Computed values

Within DFT-LDA, Rb2AlH5 [P4/mmm] is found to have an energy of formation of -0.4 eV per atom. Within DFT (r2SCAN), CoNiCuSn$_2$ [#156] (cell parameters taken from CoNiCuAl$_2$) is found to have a density of states within about 0.2 eV of the Fermi level of 0.417 states/eV per atom. Within DFT (PBEsol), L12 CrPd$_3$ (remark: not the ground state) is found to have an energy of formation of 0.0 eV per atom. Nb$_3$WSn$_2$ [#38] was studied in PET-OMat-S (machine-learned potential), where its bulk modulus equals 155 GPa. CsK$_2$TlCl$_4$ [#10] was studied in HISS (remark: doubtful), where its hole mass (harmonic mean over directions) equals 1.884 m_e. Within DFT (PBEsol), SrCaNBr [#166] is found to have an elastic constant C33 of 99.84 GPa, an elastic constant C44 of 30.25 GPa, a Poisson's ratio (Hill average) of 0.247, a longitudinal speed of sound in a polycrystal of 4.848 km/s, a transverse speed of sound in a polycrystal of 2.809 km/s and an elastic Debye temperature of 332.7 K. Within DFT (r2SCAN), AlB$_3$N$_4$ [#115] (under uniaxial strain of +3% in the [110] direction) (remark: without LO-TO splitting) is found to have a top optical phonon of 1164 cm⁻¹. Within MACE-MPA-0 (machine-learned potential), NiInSn [#139] (cell parameters taken from NiAuSn) (remark: without LO-TO splitting) is found to have a top optical phonon of 217 cm⁻¹. ZrTi3B2S2 [P3m1] was studied in hybrid DFT (HSE06), where its density of states within about 0.2 eV of the Fermi level equals 0.385 states/eV per atom. strontium stannate (SrSnO$_3$) [#167] was studied in vdW-DF3-opt1, where its volume equals 13 Å³ per atom. Experimentally, SrSnO3 (Pnma) has a volume of 13.13 Å³/atom (diffraction). Within PET-OMat-S (machine-learned potential), WPd$_4$ [#166] is found to have an energy of formation of 0.0 eV per atom. Within DFT (PBEsol), SrAuNiZn [#160] is found to have an energy of formation of -0.3 eV per atom. SrInSnH [P3m1] was studied in DFT (r2SCAN), where its volume equals 25 Å³ per atom. Ag$_2$SnSTe$_2$ [#156] was studied in DFT (PBEsol), where its volume equals 23 Å³ per atom. Within HISS, LiC$_2$O$_2$ [#12] is found to have a theoretical band gap of 4.2 eV. Within optPBE-vdW, IrSF [#156] (remark: without LO-TO splitting) is found to have a top optical phonon of 452 cm⁻¹. Within DFT (r2SCAN), Pt$_3$Rh [#187] is found to have a density of states within about 0.2 eV of the Fermi level of 1.806 states/eV per atom, a mean Fermi velocity of 3.042 10⁵ m/s, a Drude plasma energy (mean over directions) of 6.316 eV, a Drude plasma energy (in the basal plane) of 6.916 eV, a Drude plasma energy (along c) of 4.902 eV and a resistivity times mean free path, ρλ (mean over directions) of 5.039 10⁻¹⁶ Ω m². CdZn$_3$SeTe$_2$S [#6] was studied in GW (G0W0 from r²SCAN), where its theoretical band gap equals 1.5 eV. Within DFT (r2SCAN), Ga$_3$Al$_2$P$_3$Sb$_2$ [#44] (biaxially strained by -1% in the (001) plane) is found to have a theoretical band gap of 0.6 eV. AgYS$_2$ [#141] was studied in AM05, where its mean electron mass equals 0.25 electron masses. Within DFT (PBEsol), ilmenite zinc metastannate (under uniaxial strain of +1.2% in the [0001] direction) is found to have a lowest optical phonon at the zone centre (negative if imaginary) of 110.6 cm⁻¹. Hf$_2$ZrSnSe$_8$ [#156] (+1.2% [11-20]/[0001] shear strain) was studied in rVV10, where its energy relative to the unstrained cell equals 0.113 meV/atom and its shear stress equals 0.116 GPa. Within PET-OMat-S (machine-learned potential), Sn$_2$P$_2$TeSe [#44] is found to have an energy of formation of 0.1 eV per atom. Pb$_2$CdSnSe$_4$ [#160] (uniaxially strained by +1.6% along [0001], zero transverse strain) was studied in DFT (r2SCAN), where its energy relative to the unstrained cell equals 1.506 meV/atom and its uniaxial stress, positive in tension equals 1.026 GPa. AuAgCu [Imm2] was studied in DFT (PBEsol), where its density of states within about 0.2 eV of the Fermi level equals 0.268 states/eV per atom, its mean Fermi velocity equals 10.91 10⁵ m/s, its shear modulus (Hill average) equals 30.67 GPa, its Young's modulus (Hill average) equals 86.11 GPa, its Drude plasma energy (mean over directions) equals 7.847 eV and its resistivity times mean free path, ρλ (mean over directions) equals 9.404 10⁻¹⁶ Ω m². MnNi$_7$ [#225] (biaxially strained by -0.75% in the (001) plane) was studied in PBEsol+DMFT, where its theoretical band gap equals 0.0 eV. CsNa$_2$BiBr$_6$ [#146] (biaxially strained by +2.4% in the (0001) plane) was studied in HSE06+BSE, where its binding energy of the lowest direct exciton equals 1.285 eV, its energy of the lowest bright exciton equals 3.392 eV and its refractive index at 589 nm with excitons equals 2.131. VNi [#11] (under uniaxial strain of -0.8% in the [010] direction) was studied in DFT (r2SCAN), where its density of states within about 0.2 eV of the Fermi level equals 1.167 states/eV per atom, its mean Fermi velocity equals 2.583 10⁵ m/s, its energy relative to the unstrained cell equals 0.736 meV/atom and its uniaxial stress, positive in tension equals -2.543 GPa. Within DFT (r2SCAN), InP [P-6m2] is found to have a volume of 22 Å³ per atom. In the lab, InP (F-43m) shows a volume of 25.03 Å³/atom (diffraction). Within PET-OMat-S (machine-learned potential), In$_4$BAs$_5$ [#160] is found to have an elastic constant C44 of 24.58 GPa, a Poisson's ratio (Hill average) of 0.320, a Vickers hardness (empirical estimate) of 3.304 GPa, a longitudinal speed of sound in a polycrystal of 3.958 km/s, a transverse speed of sound in a polycrystal of 2.034 km/s and an elastic Debye temperature of 227.4 K. Within DFT (r2SCAN), 8H-zinc sulfide (biaxially strained by -1.2% in the (10-10) plane) (remark: without LO-TO splitting) is found to have a top optical phonon of 348 cm⁻¹. In experiments on unstrained ZnS (F-43m), the highest zone-centre phonon is 278 cm⁻¹ (at 16 K, by Raman scattering). NaCd$_2$AlSe$_3$S [#8] was studied in MACE-MPA-0 (machine-learned potential), where its energy of formation equals -0.9 eV per atom.